K4Na4O(O2)3 (P-6m2) by DFT-r2SCAN => formation energy -1.18 eV per atom
Zr₂Ni₂InSb (zirconium nickel indium antimonide) (P4̄m2, tetragonal) by DFT-PBE => density 7.66 g/cm³, energy above competing phases -79 meV/atom, cohesive energy 5.11 eV/atom, states at Fermi level 0.02 per eV per atom
Zr₃Pt₄Sb₄ (zirconium platinum antimonide) (P4̄3m, cubic) by DFT-r2SCAN => density 10.00 g/cm³, energy above competing phases 32 meV/atom, cohesive energy 5.53 eV/atom
Li₂ZnGeO₄ (lithium zinc germanate) (I4̄, tetragonal) by DFT-HSE06 => magnetic moment 0.00 μB per atom
K2NiF4-type Rb2ZnF4 (I4/mmm) by HSEsol => volume 16.3 Å³ per atom
Ni₃Fe₃O₈ (nickel iron oxide) (Cm, monoclinic) by r²SCAN+U => volume 10.5 Å³ per atom
Li3Lu4AuO8 (Pm) by DFT-HSE06 => volume 12.5 Å³ per atom
Au₂HgIn₂Sn intermetallic (R3m, rhombohedral) by DFT-r2SCAN => bulk modulus 67 GPa
CaLa₃Co₃C₃ (calcium lanthanum cobalt carbide) (Imm2, orthorhombic) by DFT-r2SCAN => formation energy -0.14 eV per atom
Ca₂FeRuB₂ (calcium iron ruthenium boride) (P4̄m2, tetragonal) by r²SCAN+rVV10 => magnetic moment 0.33 μB per atom
Fe₇Ir intermetallic (Im3̄m, cubic) by DFT-r2SCAN => magnetic moment 2.50 μB per atom
Cu₂O (copper(I) oxide) (Pn3̄m, cubic) by r²SCAN+rVV10 => density 6.28 g/cm³, energy above competing phases 49 meV/atom, cohesive energy 4.19 eV/atom; vs experimental value: density = 6 g/cm³ (293 to 298 K), cohesive energy = 3.8 eV per atom (heat of atomization of crystalline solid)
2H-barium manganite (P6₃/mmc, hexagonal) by r²SCAN+U => density 5.83 g/cm³; vs experimental value: BaMnO3 (β, hexagonal, P63/mmc): density = 6.11 g/cm³ (X-ray density)
Cs₂AgAuO₂ (cesium silver gold oxide) (Imm2, orthorhombic) by DFT-r2SCAN => volume 27.1 Å³ per atom
NaCuFe₂O₄ (sodium copper iron oxide) (P2₁, monoclinic) by r²SCAN+rVV10 => volume 13.7 Å³ per atom
WMoC (tungsten molybdenum carbide) (P2₁3, cubic) by DFT-PBE => magnetic moment 0.00 μB per atom
BaCrF6 (R-3m) by r²SCAN+rVV10 => formation energy -3.44 eV per atom
Na1 P1 Pd1 S4 (I4/mcm, tetragonal) by DFT-HSE06 => computed band gap 2.18 eV
Na₂ZrWN₄ (sodium zirconium tungsten nitride) (I4̄, tetragonal) by derived from G0W0 with the Bethe-Salpeter equation (from r²SCAN) => computed mismatch between the optical gap and 3.9 eV 0.51 eV
scheelite-type barium molybdate (I4₁/a, tetragonal) by r²SCANh => computed least direct gap 5.43 eV, density 4.93 g/cm³; vs experimental value: optical gap = 4.43 eV (at an unstated temperature, by optical absorption, on a single crystal), density = 4.975 g/cm³ (scheelite)
YMn₄Au₃ intermetallic (P4/mmm, tetragonal) by DFT-r2SCAN => formation energy -0.44 eV per atom
CaAlAsS (P3m1) by DFT-HSE06 => computed band gap 2.50 eV
MnNiBi (P4/nmm) by DFT-r2SCAN => density 9.68 g/cm³, energy above competing phases 159 meV/atom, cohesive energy 3.42 eV/atom, states at Fermi level 0.49 per eV per atom
Li₁₃Pd₃ intermetallic (C2/m, monoclinic) by DFT-r2SCAN => formation energy -0.20 eV per atom
La2Ir2Zn (C2/c) by DFT-r2SCAN => bulk modulus 99 GPa
HfRhSn intermetallic (F4̄3m, cubic) by DFT-r2SCAN => density 10.62 g/cm³, cohesive energy 5.77 eV/atom, states at Fermi level 1.19 per eV per atom
WOCl₃ (tungsten oxytrichloride) (P1̄, triclinic) by r²SCAN+rVV10 => computed band gap 0.66 eV
CeB6 (Pm-3m), no spin by DFT-PBE => density 4.89 g/cm³, cohesive energy 6.49 eV/atom, states at Fermi level 0.88 per eV per atom; vs experimental value: CeB6 (cubic, Pm-3m): density = 4.8 g/cm³
Lu₂TeO₆ (lutetium tellurate) (P2₁/c, monoclinic) by r²SCAN+rVV10 => volume 13.1 Å³ per atom
HfVC (hafnium vanadium carbide) (P4/nmm, tetragonal) by DFT-r2SCAN => bulk modulus 198 GPa
SrRh intermetallic (Pnma, orthorhombic) by DFT-r2SCAN => formation energy -0.24 eV per atom
CsCoO₂ (cesium cobalt oxide) (I4̄2d, tetragonal) by r²SCAN+U => density 5.11 g/cm³, energy above competing phases 35 meV/atom